Simulation summary

| crystal | symmetry | system | experimental value | functional | remark | result |
|---|---|---|---|---|---|---|
| ScRhInAl4 | P4/mmm, no. 123 | - | - | LDA | - | average DOS within approximately ±0.2 eV of the Fermi level 0.285 states/eV per atom |
| CoNi | Pmma, no. 51 | - | Co0.5Ni0.5 (alloy, Fm-3m): magnetic anisotropy constant -0.0108 MJ/m³ (293 K, K1; composition in %); CoNi (alloy, Fm-3m): ordered moment 1.8 μB (for Co, neutron diffuse scattering) | PBEsol | - | average DOS within approximately ±0.2 eV of the Fermi level 1.050 states/eV per atom; average Fermi velocity 2.621 10⁵ m/s; DOS spin polarization near E_F -71.96 %; maximum spin magnetic moment on a single atom 1.695 μB; MAE per atom (> 0 for easy axis) -0.001 meV/atom; magnetocrystalline anisotropy constant K (K > 0 for an easy axis) -0.009 MJ/m³ |
| Te3As4 | R-3m, no. 166 | biaxially strained by -2.4% in the (0001) plane | - | HSE06+D3(BJ) | doubtful: the k-mesh, or the interpolation on it, may be too coarse | average DOS within approximately ±0.2 eV of the Fermi level 0.105 states/eV per atom |
| PdAg2Zn2 | R-3m, no. 166 | - | - | PBEsol+SOC | - | average DOS within approximately ±0.2 eV of the Fermi level 0.232 states/eV per atom |
| CrRuCo4Al2 | R-3m, no. 166 | - | - | r2SCAN+rVV10 | - | average DOS within approximately ±0.2 eV of the Fermi level 0.349 states/eV per atom; DOS spin polarization near E_F 91.32 %; maximum spin magnetic moment on a single atom 1.965 μB |
| NbIr3Al2 | P4/mmm, no. 123 | - | - | AM05 | - | average DOS within approximately ±0.2 eV of the Fermi level 0.285 states/eV per atom |
| Y2HfIr3 | P4/mmm, no. 123 | - | - | LDA | - | average DOS within approximately ±0.2 eV of the Fermi level 0.439 states/eV per atom |
| NbSn2Se2S4 | C2/m, no. 12 | (001) plane strained biaxially by +1.5%, remaining dimensions unchanged | - | HSE06+D3(BJ) | - | average DOS within approximately ±0.2 eV of the Fermi level 0.168 states/eV per atom; elastic strain energy 3.716 meV/atom; average in-plane stress (σ_xx + σ_yy)/2 (tensile > 0) 1.613 GPa |